First-principles data

SevenNet-0 (machine-learned potential) run on CsRbBi2F8 (P2/m) finished: formation energy = -2.6 eV per atom
PET-OMAD-S (machine-learned potential) run on Au5CuSn6 (R-3) finished: formation energy = -0.2 eV per atom
r2SCAN+D4 run on Al2TeSe (P-6m2) finished: formation energy = -0.6 eV per atom
vdW-DF-cx run on cesium tetrachlorozincate (Cs2ZnCl4) (P2_1/m) (remark: doubtful: it includes the strain energy of another functional's geometry) finished: formation energy = -1.9 eV per atom; vs measured: Cs2ZnCl4 (Pnma): formation enthalpy = -1340.5 kJ/mol, or -1.9847 eV/atom (298.2 K, solution calorimetry)
r2SCAN+D4 run on Cd3Hg3SeS2Te3 (Cm) finished: formation energy = -0.4 eV per atom
GGA-PBE run on tetragonal SiS2 (I-42d) finished: formation energy = -0.6 eV per atom; vs measured: SiS2 (Ibam): formation enthalpy = -250.6 kJ/mol (298 K)
PBE+D3(BJ) run on Mg2SnBr6 (C2/m) finished: formation energy = -1.5 eV per atom
PET-OMat-S (machine-learned potential) run on In2AlAs3 (Pm) finished: formation energy = -0.3 eV per atom
SevenNet-l3i5 (machine-learned potential) run on Fe5Ni3B4 (Pm) finished: formation energy = -0.3 eV per atom
GGA-PBE run on SrMgSnZrO6 (I-4) (remark: doubtful: it includes the strain energy of another functional's geometry) finished: formation energy = -2.6 eV per atom
SevenNet-l3i5 (machine-learned potential) run on niobium dioxide (NbO2) (I4_1/a) finished: formation energy = -2.4 eV per atom; vs measured: NbO2 (α, I41/a): formation enthalpy = -795.3 kJ/mol, or -2.748 eV/atom (298 K)
PBE+D3(BJ) run on TiSn2S6 (C2/m) finished: formation energy = -0.8 eV per atom
GGA-PBEsol run on Al6As3SbP2 (Cm) finished: formation energy = -0.4 eV per atom
GGA-PBEsol run on FeNiB2 (Pmn2_1) finished: formation energy = -0.4 eV per atom
GGA-PBEsol run on hafnium titanate (HfTiO4) (C2/m) finished: formation energy = -3.4 eV per atom; vs measured: HfTiO4 (orthorhombic alpha-PbO2 type, disordered, Pbcn): formation enthalpy = -2034 kJ/mol (powder, 298 K, oxide-melt solution calorimetry with tabulated oxide enthalpies)
r2SCAN+D3(BJ) run on C2As2Te (P-3m1), isolated sheet, 1 layer thick finished: formation energy = 0.9 eV per atom